r2SCAN run on IrGe [P63/mmc] finished: atomic volume = 16.2 Å^3/atom [experiment: IrGe (Pnma): volume 15.37 Å³/atom (diffraction)]
HSE06 run on AsCsNaPZn₂ [Pm], (2+2) SL finished: atomic volume = 25.7 Å^3/atom
PET-OMAD-S (machine-learned potential) run on Cu-Al compound CuAl₄ [C2/m] finished: atomic volume = 15.0 Å^3/atom
r2SCAN run on TaCoPtAl [Pmma] finished: atomic volume = 14.3 Å^3/atom
OFR2 run on Mo-W compound MoW [P4/nmm], (2+2) SL finished: atomic volume = 15.6 Å^3/atom
r2SCAN run on Ca₂GeLaN [P4/mmm] finished: atomic volume = 23.1 Å^3/atom
SOGGA run on titanium zinc nitride Ti₂ZnN [P6₃/mmc] finished: atomic volume = 12.7 Å^3/atom
r2SCAN run on Ca2ZnCdP2 [Cm], 1 + 1 superlattice finished: atomic volume = 22.7 Å^3/atom
MACE-MPA-0 (machine-learned potential) run on FeCoNi2 [P4/mmm] finished: atomic volume = 11.2 Å^3/atom
r2SCAN run on Cr-Co-Ru compound CrCo₂Ru [I4̄m2] finished: atomic volume = 11.2 Å^3/atom
PBEsol run on Sc-Hf-Tl-In compound Sc₄Hf₂TlIn [P4/mmm], (3+3) SL finished: atomic volume = 22.1 Å^3/atom
MACE-MPA-0 (machine-learned potential) run on fluorite-type O₂Sn finished: atomic volume = 11.0 Å^3/atom [experiment: O2Sn (P42/mnm): volume 11.92 Å³/atom (diffraction)]
PBEsol run on Hf-Ti-Nb compound HfTiNb₄ [Amm2], (1+1) SL finished: atomic volume = 17.9 Å^3/atom
r2SCAN run on Ti2Pb [Cmcm] finished: atomic volume = 19.1 Å^3/atom
PBEsol0 run on O₂SiSnSr₆ [P4/mmm], (1+1) SL finished: atomic volume = 25.6 Å^3/atom
HSE06 run on Ca₂Cu₂LaScSe₆ [P1̄], (2+2) SL finished: atomic volume = 24.2 Å^3/atom
r2SCAN run on calcium cadmium zinc sulfide Ca₂CdZnS₄ [Pmm2] finished: atomic volume = 26.5 Å^3/atom
HSE06 run on platinum boride Pt₂B [Pnnm] finished: atomic volume = 12.9 Å^3/atom
MACE-MPA-0 (machine-learned potential) run on MoCoIr2 [P4/mmm] finished: atomic volume = 13.7 Å^3/atom
TPSS run on rock-salt InSb [Fm3̄m] finished: atomic volume = 28.4 Å^3/atom [experiment: InSb (F-43m): volume 33.85 Å³/atom (diffraction)]
PBEsol run on SnGeS4 [P2221], 2 + 2 superlattice finished: atomic volume = 25.4 Å^3/atom
PBEsol run on La2SeSF2 [P4mm], 1 + 1 superlattice finished: atomic volume = 19.2 Å^3/atom
PBEsol run on Ru-Pt compound Ru₂Pt₃ [R3̄m] finished: atomic volume = 14.4 Å^3/atom
PBEsol run on uranium copper nickel phosphide U₂CuNiP₄ [P4̄m2], (1+1) SL finished: atomic volume = 15.6 Å^3/atom
WC run on Sr4RhAu [Pmmn], 2 + 2 superlattice finished: atomic volume = 32.2 Å^3/atom
PBEsol run on Ta-Cu-Ni compound Ta₂Cu₃Ni₃ [P6̄m2] finished: atomic volume = 12.5 Å^3/atom
r2SCAN run on NiSnN2 [I-42d] finished: atomic volume = 12.8 Å^3/atom
PET-OMat-S (machine-learned potential) run on La2Ni4InPb [P2/m], 2 + 2 superlattice finished: atomic volume = 20.0 Å^3/atom
PET-OMat-S (machine-learned potential) run on Sc-Cu compound ScCu₂ [Imma] finished: atomic volume = 15.6 Å^3/atom
PBEsol run on LiCuSiS3 [P1], 2 + 2 superlattice finished: atomic volume = 18.0 Å^3/atom
SevenNet-l3i5 (machine-learned potential) run on AgAuBa₂F₂O₄Sr₂ [Cm], (2+2) SL finished: atomic volume = 21.6 Å^3/atom
PBEsol run on Co-Rh compound Co₄Rh [I4/m] finished: atomic volume = 11.2 Å^3/atom